Simulation summary

HfTi3N in Amm2 was studied in PET-OMAD-S (machine-learned potential), where its atomic volume equals 15.1 Å³ per atom.

TaCuGe in Pnma, No. 62 was studied in PET-OMAD-S (machine-learned potential), where its atomic volume equals 14.4 Å³ per atom.

Within MACE-MPA-0 (machine-learned potential), MgPb₃Te₂SSe in P1, No. 1 is found to have an atomic volume of 30.3 Å³ per atom.

Within HSE06 hybrid DFT, InGa3As4 in Pm-3m is found to have an atomic volume of 20.0 Å³ per atom.

Within r2SCAN meta-GGA, In₂Al₂GaP₃S₃ in Pmm2, No. 25 is found to have an atomic volume of 23.2 Å³ per atom.

Within SevenNet-l3i5 (machine-learned potential), Pr₂O₂Te in I4/mmm, No. 139 is found to have an atomic volume of 22.1 Å³ per atom. In the lab, it shows a volume of 21.16 Å³/atom (diffraction).

SnPbGeBr₆ in P312, No. 149 was studied in DFT-LDA, where its atomic volume equals 30.5 Å³ per atom.

Within r2SCAN meta-GGA, Mo₄CoGaS₈ in F4̄3m, No. 216 is found to have an atomic volume of 17.4 Å³ per atom.